r2SCAN predicts that MgO2 (magnesium peroxide) [Pnnm] has a G of 85 GPa and a modulus of elasticity of 212 GPa. r2SCAN gives Li2BC9 [Amm2] a mean atomic volume of 8.5 Å^3/atom. HSE06+D3 predicts that BiBaO2I [I4_1/amd] has a mean atomic volume of 23.9 Å^3/atom. When BiBaO2I (Cmcm) is measured, the volume is 24.69 Å³/atom (diffraction). r²SCAN+rVV10 gives Sb2O2ClF [P-1] a G of 12 GPa and a modulus of elasticity of 32 GPa. r²SCAN+rVV10 gives PbAl2P2Te2S8 [P1] a formation energy from the elements of -0.54 eV atom⁻¹. r²SCAN, for the best-conducting or the mean polarisation gives Cs6O [I4/mmm] an energy of the first plasmon for the polarisation of highest conductivity or averaged over polarisations of 2.31 eV. r²SCAN+U predicts that mcbirneyite (copper(II) orthovanadate) has a mean atomic volume of 11.9 Å^3/atom. Experiment gives it a volume of 11.98 Å³/atom (diffraction). r²SCAN+U gives Cu3GeO4 [C2/m] a G of 48 GPa and a modulus of elasticity of 128 GPa. r2SCAN gives SrO3 [Aea2] a mean atomic volume of 14.2 Å^3/atom. r2SCAN predicts that SnTiHfO6 [Pna2_1] has an electronic contribution to the dielectric constant of 4.94, a frequency of the lowest Γ-point optical mode of 71 1/cm and a maximum zone-center phonon frequency with LO-TO splitting of 803 1/cm. r2SCAN predicts that MgZn2Se2S [P3m1] has a formation energy from the elements of -1.11 eV atom⁻¹. Boltzmann equation in the hybrid HSE06 gives Ir3Pt2Tl2KTe10 [C2/m] (temperature: 300) (remark: k-mesh untested) a direction-averaged lattice thermal conductivity κ_lat at 300 K from the HSE06 phonon BTE of 0.76 W/m-K, a smallest eigenvalue of κ_lat (HSE06, phonon BTE, T = 300 K) of 0.11 W/m-K and a κ_L,max/κ_L,min at 300 K (HSE06, BTE) of 10.67. r²SCAN+rVV10 predicts that BeMg4Se5 [I-4] has a ρ of 3.47 g/cm3, an energy relative to competing phases of 45 meV atom⁻¹ and an E_coh per atom of 3.79 eV atom⁻¹. HSE06 predicts that TiO2 (titania) [Pbcn] has an electronic contribution to the dielectric constant of 5.98, a frequency of the lowest Γ-point optical mode of 41 1/cm and a maximum zone-center phonon frequency with LO-TO splitting of 856 1/cm. Experiment gives TiO2 (rutile, P42/mnm) an electronic permittivity of 7.3 (square of refractive index). r²SCAN+rVV10 gives (H3O)NO3 (hydronium nitrate) [R-3] a B_0 of 15 GPa. r2SCAN gives ordered NaGa0.5Al0.5Sn2 [P2_1] a ρ of 4.72 g/cm3, an energy relative to competing phases of -2 meV atom⁻¹ and an E_coh per atom of 2.89 eV atom⁻¹. r²SCAN+rVV10 predicts that In2AuAgS4 [I-42m] has a mean atomic volume of 24.0 Å^3/atom. r2SCAN predicts that Ir2BaO6 [P-31m] has a ρ of 7.55 g/cm3, an energy relative to competing phases of 21 meV atom⁻¹ and an E_coh per atom of 5.11 eV atom⁻¹. HSE06+D3 gives MgGe4S2 [R-3m] a net spin moment of 0.00 μ_B/atom. r2SCAN gives Gd3PS3 [Pm-3m] a site magnetic moment (max.) of 6.99 μB, a magnetization of 0.00 T and an E(lowest non-FM order) − E(FM) of -2 meV per magnetic atom. HSE06 with spin-orbit coupling where it matters gives β-gallium oxyhydroxide an effective mass of electrons of 0.32 m0. r2SCAN predicts that the (321) facet of Zn4B6O12Se [I-43m] (remark: may be polar) has a surface energy γ of 1.24 J m⁻². r2SCAN gives the (10-10) facet of GaCo [P-31m] a surface energy γ of 1.49 J m⁻². HSE06 predicts that SnIn8Tl4Si2Te19 [C2] has a calculated energy gap of 1.27 eV. r²SCAN+U+rVV10 gives CoOCl [Pmmn] a net spin moment of 0.00 μ_B/atom. r2SCAN predicts that Sn3Ge [P-4] has a formation energy from the elements of 0.05 eV atom⁻¹. r2SCAN predicts that GaMg2LiTe4 [I-42m] (temperature: 300) has a lattice contribution to the thermal conductivity at 300 K, maximized over direction (Boltzmann equation, r2SCAN functional) of 8.39 W/m-K, an isotopically pure average lattice thermal conductivity at 300 K (r2SCAN, BTE) of 7.24 W/m-K, a four-phonon contribution to the total scattering rate of heat-carrying phonons at 300 K (BTE, r2SCAN) of 14.5 %, a phonon MFP at 50% of cumulative κ_L at 300 K from the Boltzmann transport equation with r2SCAN of 175.0 nm, a r2SCAN phonon thermal conductivity in the a direction at 300 K from Boltzmann transport theory of 6.39 W/m-K and a phonon thermal conductivity along b at 300 K from r²SCAN Boltzmann transport calculations of 6.39 W/m-K. r²SCAN with the coupling to phonons gives ZnLa2O2 [I4/mmm] a linear specific heat coefficient γ_el (r2SCAN, incl. any SOC correction) of 9.76 mJ/(mol K²). DD-r²SCANH with spin-orbit coupling predicts that LaAcO2Te [P3m1] has a minimum direct energy gap less the fundamental gap with the dielectric-dependent hybrid DD-r²SCANH of 0.13 eV. HSE06 predicts that Sc3CoO6 [R-3] (temperature: 300) has a lattice thermal conductivity along the most conductive direction at 300 K from the Boltzmann transport equation with HSE06 of 21.49 W/m-K, a direction-averaged LTC in the isotopically pure limit at 300 K (phonon BTE at the HSE06 level) of 20.70 W/m-K, a 4-phonon scattering normalised by total scattering for heat-transporting modes at 300 K (phonon Boltzmann equation, HSE06 hybrid DFT) of 2.1 %, a phonon mean-free-path at a normalised accumulated thermal conductivity of 0.5 at 300 K (Peierls–Boltzmann equation, HSE06) of 73.6 nm, a lattice contribution to the a-axis thermal conductivity at 300 K (HSE06 + BTE) of 21.49 W/m-K and a lattice thermal conductivity along the b axis at 300 K from the Boltzmann transport equation with HSE06 of 21.49 W/m-K. r2SCAN predicts that ZnIr3Gd2 [R-3m] has a ρ of 14.72 g/cm3, an energy relative to competing phases of 21 meV atom⁻¹ and an electronic density of states at the Fermi level N(E_F) of 0.62 per eV per atom. r2SCAN gives AlCaBS4 [Ama2] a B_0 of 48 GPa.